Calculated properties

* HfSSe (P3m1): MACE-MPA-0+D3(BJ) (machine-learned potential) elastic modulus C44 9.99 GPa
* InGaS3 (C2/m), +0.5% biaxial strain in the (001) plane: rev-vdW-DF2 conduction-band effective mass 0.11 mₑ
* ordered Ta0.5Nb0.5Mo3 (P4/mmm): RPBE density of states within about 0.2 eV of the Fermi energy 0.752 states/eV per atom
* GeCrTe3, ultrathin sheet: PBE magnetization M 0.6 μ_B/atom
* ordered TiSe0.25S1.75, ultrathin sheet, +1.5% uniaxial strain along a shortest lattice vector: HSEsol (remark: doubtful: the cells may differ in a second way, such as a distortion that only some of them made, so their differences needn't come from the stated change) calculated band gap 0.5 eV
* Ge3HfSn2O9 (P4mm): HSE06 calculated band gap 2.8 eV
* Li2GaAlO4 (C2/m), +1% biaxial strain in the (001) plane: PET-MAD-S 1.6 (machine-learned potential) mean atomic volume 9 Å³/atom
* La4Zr3O12 (R-3), +1.6% biaxial strain in the (10-10) plane: PBE0@PBE calculated band gap 6.7 eV
* Eu2Sc2Pt7Si2 (Pbam): PBE+U largest local magnetic moment (spin contribution) 6.680 μ_B
* Pt3NiGe2Si2 (Pm): PBEsol mean atomic volume 15 Å³/atom
* PtZnAl4 (I422): LDA calculated band gap 0.0 eV
* CdHgSTe (P3m1), -1.2% uniaxial strain along [0001]: AM05 energy relative to the unstrained structure 0.798 meV atom⁻¹, uniaxial normal stress (compression negative) -0.715 GPa
* ordered Sn0.5Ge0.5O2 (Pmn2_1): GW (G₀W₀@PBE) calculated band gap 2.1 eV
* VZrSe4, ultrathin sheet, +2.4% biaxial strain in its plane: PBE magnetization M 0.2 μ_B/atom
* Cu3In (P-3m1), at 2 GPa: LDA density of states within about 0.2 eV of the Fermi energy 0.304 states/eV per atom, average vF 8.474 10⁵ m/s
* Fe4Co2PtNi (C2/m), +2% biaxial strain in the (001) plane: PBE longest Co bond length in the first coordination shell 2.668 Å, perpendicular strain ε⊥ along the (001) normal -1.412 %
* Nb4AsP3 (C2), +0.5% biaxial strain in the (001) plane: PET-OMAD-S (machine-learned potential) energy relative to the unstrained structure 0.939 meV atom⁻¹, average of the two in-plane principal stresses (tension taken as positive) 1.861 GPa
* ZnTe: GLLB-SC conduction-band effective mass 0.10 mₑ; vs measured: electron mass = 0.12 m_e (cubic (Td), single crystal)
* BiSbSe3, sheet: MS2 EA 5.0 eV
* Zr3Si5C8 (P3m1), -1% uniaxial strain along [0001]: PBE mean atomic volume 13 Å³/atom
* Li2GeMoS6 (R-3): r2SCAN D_calc 3.496 g/cm^3, ⟨dNN⟩ 2.393 Å, lattice constant a 6.154 Å, cell length c 16.29 Å, average nearest-neighbor distance at the 3-coordinate S site 2.404 Å
* W6PtAl (P-4m2): PET-OMat-S (machine-learned potential) Hill shear modulus 101.5 GPa, Hill Young's modulus EH 269.4 GPa, elastic modulus C11 480.4 GPa, elastic modulus C12 155.0 GPa, elastic modulus C13 148.4 GPa, elastic modulus C33 478.6 GPa
* Ag2CuAl (P3m1), -1.6% uniaxial strain along [11-20]: PBEsol mean atomic volume 15 Å³/atom
* θ-CuGa2 (P4/mmm), -2.25% biaxial strain in the (001) plane, other dimensions held: r2SCAN density of states within about 0.2 eV of the Fermi energy 0.229 states/eV per atom, average vF 11.45 10⁵ m/s, energy relative to the unstrained structure 11.02 meV atom⁻¹, average of the two in-plane principal stresses (tension taken as positive) -5.336 GPa
* TiSi2O6 (C222), at 3 GPa: PET-OMat-S+D3(BJ) (machine-learned potential) mean atomic volume 15 Å³/atom
* ordered Cd0.5Hg0.5Se (P3m1), -0.5% biaxial strain in the (0001) plane: PBE mean atomic volume 30 Å³/atom
* CuPt-ordered InP0.5As0.5: PW91 mean atomic volume 28 Å³/atom
* MnFeAs (P-62m), at 6 GPa: PBEsol lattice constant a 6.141 Å, cell length c 3.336 Å, D_calc 8.491 g/cm^3, ⟨dNN⟩ 2.362 Å, average nearest-neighbor distance at the 4-coordinate Fe site 2.307 Å; vs measured: MnFeAs (P-62m) at ambient pressure: a = 6.263, c = 3.544 Å (diffraction)
* ordered In0.25Al0.75As (P-43m): PBE conduction-band effective mass 0.09 mₑ
* AgInPI (R3m): PBEsol mean atomic volume 24 Å³/atom
* ordered W0.5Mo0.5O3 (Cmm2), started as Cmm2 (form 1): PBE0@PBE calculated band gap 3.3 eV
* alpha-LiAlO2: LDA calculated minimum vertical band gap 6.181 eV